* AlGa5P6 (Cm, no. 8): PBEsol+D3(BJ) calculated lowest direct bandgap 1.607 eV
* MgTaNbO6 (P-42_1m, no. 113), (100) in-plane biaxial strain of +3%: DFT-PBEsol calculated lowest direct bandgap 2.425 eV
* Pb3SnO4 (P4mm, no. 99): HSE06@PBE calculated lowest direct bandgap 2.687 eV
* ordered BaHf0.5Ti0.5O3 (P4/mmm, no. 123), P = 8 GPa: LAK calculated lowest direct bandgap 3.126 eV
* Au2NaClBr2 (P3m1, no. 156), P = 1 GPa: HSE03 calculated lowest direct bandgap 0.848 eV
* BiSbSTe2 (R3m, no. 160): DFT (LDA) calculated lowest direct bandgap 0.239 eV
* Y2AlVO7 (Cm, no. 8): hybrid DFT (HSE06) calculated lowest direct bandgap 4.444 eV
* ordered PbZr0.5Ti0.5O3 (R3m, no. 160): DFT-PBEsol calculated lowest direct bandgap 2.673 eV
* GaN (P6_3/mmc, no. 194): GW (G0W0@PBE) calculated lowest direct bandgap 2.651 eV; vs lab value: GaN (wurtzite, P63mc): band gap 3.4 eV (at Γ)
* h-BN (P6_3/mmc, no. 194), (0001) in-plane biaxial strain of -1.5%: GLLB-SC calculated lowest direct bandgap 6.526 eV; vs lab value: BN (hexagonal (layered), P63/mmc): smallest direct gap 6.42 eV (film, 300 K, photocurrent excitation spectroscopy)
* Rb3NaMg4F12 (Im-3m), +1.5% biaxial strain in the (111) plane: DFT-PBE calculated lowest direct bandgap 6.521 eV
* GaAlO3 (R3c, no. 161), (0001) in-plane biaxial strain of -1%: HSE06@PBE calculated lowest direct bandgap 5.524 eV; vs lab value: GaAlO3 (alloy, R-3c): band gap 6.45 eV (film, XPS energy-loss onset)
* Ga6TeSe2S3, two-dimensional crystal, uniaxial Δa/a0 = +1.6% at fixed transverse dimensions, with a the shortest lattice vector: r2SCAN+D3(BJ) calculated lowest direct bandgap 2.264 eV
* Hf3Zr3N4O6 (Cm), +3% uniaxial strain along [010], other dimensions held: TPSS calculated lowest direct bandgap 3.077 eV
* ordered Ge0.75Si0.25O2 (C2, no. 5), (001) in-plane biaxial strain of -1%: HSE06@PBE calculated lowest direct bandgap 5.778 eV
* Ag2H2PCl (Pm, no. 6), (100) in-plane biaxial strain of +1%, no out-of-plane cell relaxation: PBE+D3 calculated lowest direct bandgap 1.029 eV
* GaAl2As3 (Imm2, no. 44), uniaxial [100] strain of -2.4%: DFT (LDA) calculated lowest direct bandgap 1.364 eV
* Sc2InN3 (P-3m1, no. 164), (0001) in-plane biaxial strain of +2%: r2SCAN+D3(BJ) calculated lowest direct bandgap 2.605 eV
* ordered Ga0.75Al0.25N (Cm, no. 8): PBE0@PBE calculated lowest direct bandgap 3.954 eV; vs lab value: Ga0.75Al0.25N (alloy, P63mc): band gap 3.95 eV (film, 106 nm, 300 K, spectroscopic ellipsometry)
* ordered WSe1.25Te0.75 (Pm, no. 6): HSE06@PBE calculated lowest direct bandgap 1.299 eV
* Cu2ZnSnS4 (I-42m): DFT-PBEsol (remark: doubtful: the gap is so narrow that the bands may be crossed or inverted) calculated lowest direct bandgap 0.023 eV
* Li4CaN2 (I4_1/amd, no. 141): DFT-PBEsol calculated lowest direct bandgap 1.586 eV
* HfSn3O8 (P-42m, no. 111), P = 2 GPa: DFT (LDA) calculated lowest direct bandgap 1.863 eV
* B4 ZnO: BLYP calculated lowest direct bandgap 0.797 eV; vs lab value: band gap 3.2 eV (bulk)
* HfSi2C3 (P3m1, no. 156): DFT-PBEsol calculated lowest direct bandgap 1.032 eV
* Ge5Si9 (R3m, no. 160), uniaxial [0001] strain of +0.75%: DFT (LDA) calculated lowest direct bandgap 0.901 eV
* ordered W0.25Mo0.75S0.5Se1.5 (Cm, no. 8), (100) in-plane biaxial strain of -4.5%: r2SCAN+D3(BJ) calculated lowest direct bandgap 1.202 eV
* ordered Cd0.5Hg0.5S (Cm, no. 8), uniaxial [100] strain of +0.5%: HSE06@PBE calculated lowest direct bandgap 1.167 eV
* GeSb2Te4, two-dimensional crystal, uniaxial ε = -1% along the shortest lattice translation: revPBE+SOC calculated lowest direct bandgap 0.691 eV
* HfO2 (P-3m1, no. 164): hybrid DFT (HSE06) calculated lowest direct bandgap 6.551 eV; vs lab value: HfO2 (phase not stated): smallest direct gap 5.9 eV
* tetragonal rutile SnO2: hybrid DFT (HSE06) calculated lowest direct bandgap 2.827 eV; vs lab value: band gap 3.7 eV (rutile, 0 K)
* orthorhombic Ca2Si (Pnma, no. 62), [100]–[010] shear strain: +1.8%: DFT (r2SCAN) calculated lowest direct bandgap 0.533 eV; vs lab value: unstrained Ca2Si (Pnma): band gap 0.9 eV (298 K, from conductivity slope or optical absorption edge, not stated which)